Simulation summary

formula  symmetry  system  functional  remark  result  lab value
Pt₂Al₃  P-3m1  ε_biax = +3% in the (0001) plane  r2SCAN  doubtful  Drude plasma energy ħω_p along the c axis 4.427 eV  -
NaInO2  R-3m  +1% uniaxial strain along [0001]  PBE0@PBE  -  calculated bandgap 4.16 eV  unstrained NaInO2 (rhombohedral delafossite, R-3m): band gap 3.9 eV (powder, diffuse reflectance spectroscopy)
AuIn₂  Fm-3m  -  RPBE  -  average DOS within approximately ±0.2 eV of the Fermi level 0.361 states/eV per atom; Fermi velocity averaged over the Fermi surface 11.77 10⁵ m/s  -
TlBiS₂  R-3m  -  LDA  -  atomic volume 25.2 Å3/atom  volume 26.59 Å³/atom (295 K, diffraction)
c-BN  -  +3.6% strain applied along the [001] axis  non-SCC DFTB (tight binding)  -  ΔE vs. the undeformed cell 15.38 meV atom⁻¹; σ_uniaxial (tensile > 0) 21.25 GPa  -
B2 TaW  -  -  r2SCAN  -  atomic volume 16.8 Å3/atom  -
antiperovskite Ti3InC  Pm-3m  -  LDA  -  formation energy per atom -0.66 eV atom⁻¹  -
half-Heusler ScNiSb  -  under an applied pressure of 7.5 GPa  PBEsol  -  atomic volume 17.3 Å3/atom  -
hcp Hf  -  biaxially strained by +2% in the (0001) plane, cell otherwise fixed  PBEsol  -  calculated bandgap 0.00 eV  unstrained Hf (hcp, P63/mmc): band gap 0 eV (a metal, no gap)
ordered In₀.₅Sc₀.₅N  R3m  -  LAK  -  electron effective mass 0.24 m_e  -
InAl3As4  P-43m  -  PBEsol  -  calculated bandgap 1.30 eV  -
sulvanite Cu₃NbTe₄  -  -  PBEsol  -  ρ 6.546 g cm⁻³; mean nearest-neighbour (NN) spacing 2.586 angstrom; unit cell dimension a 5.862 angstrom; mean distance between the tellurium site and the 4 closest atoms 2.595 angstrom  a = 5.923 Å (powder)